MgZn15O16 [Cm] by B3LYP -> cell volume per atom 12.2 Å^3/atom
bismuth titanate [No. 9] by hybrid DFT (HSE06) -> cell volume per atom 12.9 Å^3/atom [measured: Bi4Ti3O12 (Fmmm): volume 12.97 Å³/atom (diffraction)]
cerium tin oxide (Ce<sub>2</sub>SnO<sub>2</sub>) [No. 139] by DFT (r2SCAN) -> cell volume per atom 21.5 Å^3/atom
lithium rhodium antimonide (LiRh<sub>2</sub>Sb) [No. 225] by r2SCAN+rVV10 -> cell volume per atom 14.3 Å^3/atom
ScNiGa5 [P4/mmm] by r2SCAN+rVV10 -> cell volume per atom 15.8 Å^3/atom
Ge<sub>4</sub>Te<sub>3</sub>S [No. 160] by r2SCAN+rVV10 -> cell volume per atom 26.0 Å^3/atom
LiNbO3-type magnesium titanate [No. 161] by r2SCAN+rVV10 -> cell volume per atom 10.1 Å^3/atom [measured: MgTiO3 (R-3): volume 10.25 Å³/atom (diffraction)]
titanium tantalum oxide (Ti<sub>2</sub>TaO<sub>6</sub>) [No. 136] by DFT (r2SCAN) -> cell volume per atom 11.0 Å^3/atom
scandium palladium silicide (ScPdSi) [No. 62] by r2SCAN+rVV10 -> cell volume per atom 16.4 Å^3/atom
Cd2TeSe [P-4m2] by r2SCAN+rVV10 -> cell volume per atom 31.4 Å^3/atom
yttrium cobalt phosphide (YCo<sub>6</sub>P<sub>4</sub>) [No. 187] by DFT (r2SCAN) -> cell volume per atom 11.7 Å^3/atom
strontium aluminum phosphide (Sr<sub>3</sub>Al<sub>2</sub>P<sub>4</sub>) [No. 15] by r2SCAN+rVV10 -> cell volume per atom 24.6 Å^3/atom
InMgPSe [No. 160] by r2SCAN+rVV10 -> cell volume per atom 25.9 Å^3/atom
barium calcium titanium oxide (Ba<sub>4</sub>CaTi<sub>5</sub>O<sub>15</sub>) [No. 8] by DFT (r2SCAN) -> cell volume per atom 12.7 Å^3/atom
Ge3Te4 [R-3m] by r2SCAN+D4 -> cell volume per atom 27.4 Å^3/atom
CuAu-ordered GaInSb<sub>2</sub> by r2SCAN+rVV10 -> cell volume per atom 31.6 Å^3/atom